Computed values

WC predicts that LiBaTiNbO6 (No. 216) (remark: doubtful: it includes the strain energy of another functional's geometry) has a ΔE_f of -2.83 eV/atom.
Experiment gives Mg3P2 (Pn-3m) a volume of 20.75 Å³/atom (diffraction). DFT (PBEsol) predicts that Mg3P2 (Pn-3m) has a V/N of 21.4 Å³ per atom.